First-principles data

| Crystal | Symmetry | Case | lab value | Functional | Remark | Theoretical band-gap energy [eV] |
|---|---|---|---|---|---|---|
| ZrTa2SnSe8 | P2/m, no. 10 | uniaxial strain ∥ [010]: +2% | - | rev-vdW-DF2 | - | 0.00 |
| SrY2S3 | P-3m1, no. 164 | ordering with P3m1 symmetry, 17% of pairs unlike | - | HSE06 | - | 0.00 |
| AsNS2F6 | C2/m | - | - | N12-SX | - | 3.49 |
| Hg2Zn2S3Te | R3m, no. 160 | -1% biaxial strain parallel to (11-20) | - | PBEsol | - | 0.00 |
| stannite Cu2CdSnS4 | I-42m | - | band gap = 1.38 eV | HSE06 | - | 1.23 |
| SnCd4Se2Te3 | R3m, no. 160 | at the lattice parameters of SnGe4Se2Te3 | - | PBEsol | - | 0.00 |
| Au2AlF5 | Immm | - | - | LDA | - | 0.00 |
| Mo2SSe2Te | P3m1, no. 156 | +2% biaxial strain parallel to (0001) | - | GW (G0W0@HSE06) | - | 0.68 |
| TiSn2PtS8 | Cm | - | - | HSE06 | - | 0.54 |
| Cu2AlBS4 | C2, no. 5 | - | - | HSE06 | - | 3.05 |
| TaWCSi | R3m, no. 160 | - | - | HSE06 | - | 0.00 |
| CrSeO6 | P4/mmm | - | - | r2SCAN | - | 0.00 |
| CS2 | P42/mnm, no. 136 | under an applied pressure of 2 GPa | - | HSE06 | - | 3.08 |
| KAuCdS2 | P2/c, no. 13 | uniaxial strain ∥ [100]: +0.5% | - | HSE06 | - | 3.00 |
| Cd2Al2S2Se3 | P-3m1, no. 164 | at the lattice parameters of Mg2Al2S2Se3 | - | HSE06+D3(BJ) | - | 1.44 |
| Ni4V2Ge5 | Ibam | +2% uniaxial strain along [100], other dimensions held | - | HSE06 | - | 0.00 |
| C6H18AlCl3N2 | Pnma, no. 62 | uniaxial strain ∥ [100]: +2% | - | B1WC | - | 7.30 |
| MgZrPd2 | P4/mmm, no. 123 | - | - | r²SCAN-L | - | 0.00 |
| CuIn2Bi | R3m, no. 160 | -1.2% biaxial strain parallel to (0001) | - | r2SCAN | - | 0.00 |
| ZnGa2GeO6 | P-6m2 | - | - | HSE06 | - | 0.00 |
| A15 Nb3Sn | Pm-3n | +1.6% uniaxial strain along [001] | unstrained Nb3Sn (A15, Pm-3n): band gap = 0 eV (a metal, no gap) | HISS | - | 0.00 |
| ZrMo2S8 | C2/m | - | - | HSE06 | - | 0.00 |
| CuAg3Si2Se6 | P1, no. 1 | under an applied pressure of 2 GPa | - | PBEsol | doubtful: the gap is so narrow that the bands may be crossed or inverted | 0.13 |
| SrPb2Te3 | P-3m1, no. 164 | - | - | HSE12 | - | 1.88 |